Calculated properties

formula, symmetry, method, remark, result, experiment
Fe2NbSb, #156, r2SCAN+rVV10, the magnetic order is undecided, maximum atomic magnetic moment μ_max 2.90 μB; magnetization 0.48 T; magnitude of the spin polarisation of the Fermi-level density of states 14 %; ferromagnetic stabilization energy relative to the lowest competing magnetic order 0.0 meV per magnetic atom, -
TiVO3, R3c, r2SCAN+U, -, maximum atomic magnetic moment μ_max 1.96 μB; magnetization 0.00 T; ferromagnetic stabilization energy relative to the lowest competing magnetic order -57.9 meV per magnetic atom, -
Mn2Co3, #166, r2SCAN, -, maximum atomic magnetic moment μ_max 3.41 μB; magnetization 2.43 T; magnitude of the spin polarisation of the Fermi-level density of states 42 %; ferromagnetic stabilization energy relative to the lowest competing magnetic order 21 meV per magnetic atom, -
Fe2AsSe3, #6, r2SCAN, -, maximum atomic magnetic moment μ_max 1.13 μB; magnetization 0.00 T; magnitude of the spin polarisation of the Fermi-level density of states 0.00 %; ferromagnetic stabilization energy relative to the lowest competing magnetic order -6 meV per magnetic atom, -
GdIn2O4, #12, r2SCAN, -, maximum atomic magnetic moment μ_max 6.83 μB; magnetization 0.00 T; ferromagnetic stabilization energy relative to the lowest competing magnetic order -2 meV per magnetic atom, -
Cu6Co2Al5Se12, #115, PBEsol, the magnetic order is undecided, maximum atomic magnetic moment μ_max 0.79 μB; magnetization 0.04 T; magnitude of the spin polarisation of the Fermi-level density of states 49 %; ferromagnetic stabilization energy relative to the lowest competing magnetic order 0.0 meV per magnetic atom, -
NbCoPd7, Imm2, r2SCAN, the magnetic order is undecided, maximum atomic magnetic moment μ_max 2.12 μB; magnetization 0.00 T; magnitude of the spin polarisation of the Fermi-level density of states 0.00 %; ferromagnetic stabilization energy relative to the lowest competing magnetic order -3 meV per magnetic atom, -
CaCu3O4, Pm-3n, r2SCAN+U, -, maximum atomic magnetic moment μ_max 0.59 μB; magnetization 0.00 T; ferromagnetic stabilization energy relative to the lowest competing magnetic order -74 meV per magnetic atom, -
CaBiFeO4, #29, r2SCAN+U, -, maximum atomic magnetic moment μ_max 3.75 μB; magnetization 0.00 T; ferromagnetic stabilization energy relative to the lowest competing magnetic order -179 meV per magnetic atom, -
Co3Au, #194, r2SCAN, -, maximum atomic magnetic moment μ_max 2.06 μB; magnetization 1.37 T; magnitude of the spin polarisation of the Fermi-level density of states 56 %; ferromagnetic stabilization energy relative to the lowest competing magnetic order 79 meV per magnetic atom, -
Ca2RuO5, #14, r2SCAN, -, maximum atomic magnetic moment μ_max 0.94 μB; magnetization 0.00 T; ferromagnetic stabilization energy relative to the lowest competing magnetic order -7 meV per magnetic atom, -
Mn2Ga6P, P4/mmm, r2SCAN, -, maximum atomic magnetic moment μ_max 3.17 μB; magnetization 0.00 T; magnitude of the spin polarisation of the Fermi-level density of states 0.00 %; ferromagnetic stabilization energy relative to the lowest competing magnetic order -155 meV per magnetic atom, -
Mn2FeCo2, #166, r2SCAN, -, maximum atomic magnetic moment μ_max 3.36 μB; magnetization 0.00 T; magnitude of the spin polarisation of the Fermi-level density of states 0.00 %; ferromagnetic stabilization energy relative to the lowest competing magnetic order -7 meV per magnetic atom, -
Ni2FeGaMo2O8, #51, r2SCAN+U, -, maximum atomic magnetic moment μ_max 3.74 μB; magnetization 0.00 T; ferromagnetic stabilization energy relative to the lowest competing magnetic order -160 meV per magnetic atom, -
In2V2Te5, R-3m, r2SCAN+rVV10, -, maximum atomic magnetic moment μ_max 2.62 μB; magnetization 0.00 T; ferromagnetic stabilization energy relative to the lowest competing magnetic order -53 meV per magnetic atom, -
SrMnGeO5, C2/m, r2SCAN+U, -, maximum atomic magnetic moment μ_max 2.54 μB; magnetization 0.00 T; ferromagnetic stabilization energy relative to the lowest competing magnetic order -4 meV per magnetic atom, -
LuCr2Zn4, #139, r2SCAN, -, maximum atomic magnetic moment μ_max 3.21 μB; magnetization 0.00 T; magnitude of the spin polarisation of the Fermi-level density of states 0.00 %; ferromagnetic stabilization energy relative to the lowest competing magnetic order -626 meV per magnetic atom, -
Pt2IrO6, #136, r2SCAN, -, maximum atomic magnetic moment μ_max 0.38 μB; magnetization 0.00 T; magnitude of the spin polarisation of the Fermi-level density of states 0.00 %; ferromagnetic stabilization energy relative to the lowest competing magnetic order -15.2 meV per magnetic atom, -
V2RuRhAs2, #115, r2SCAN, -, maximum atomic magnetic moment μ_max 0.68 μB; magnetization 0.12 T; magnitude of the spin polarisation of the Fermi-level density of states 100 %; ferromagnetic stabilization energy relative to the lowest competing magnetic order 20 meV per magnetic atom, -
Ba(VO)2(PO4)2·4H2O, P-1, r2SCAN+U, the magnetic order is undecided, maximum atomic magnetic moment μ_max 0.72 μB; magnetization 0.09 T; ferromagnetic stabilization energy relative to the lowest competing magnetic order 0.0 meV per magnetic atom, -
Ti2W10Re3Mn, R-3m, r2SCAN, -, maximum atomic magnetic moment μ_max 2.81 μB; magnetization 0.09 T; magnitude of the spin polarisation of the Fermi-level density of states 19 %; ferromagnetic stabilization energy relative to the lowest competing magnetic order 18 meV per magnetic atom, -
monoclinic CuO, C2/c, HSE06, -, maximum atomic magnetic moment μ_max 0.70 μB; magnetization 0.00 T; ferromagnetic stabilization energy relative to the lowest competing magnetic order -16 meV per magnetic atom, ordered moment = 0.64 μB (for Cu)
Fe2GaVO6, #146, HSE06, -, maximum atomic magnetic moment μ_max 3.99 μB; magnetization 0.93 T; ferromagnetic stabilization energy relative to the lowest competing magnetic order -97 meV per magnetic atom, -
RhOSe, #45, r2SCAN+rVV10, -, maximum atomic magnetic moment μ_max 0.25 μB; magnetization 0.00 T; magnitude of the spin polarisation of the Fermi-level density of states 0.00 %; ferromagnetic stabilization energy relative to the lowest competing magnetic order -13 meV per magnetic atom, -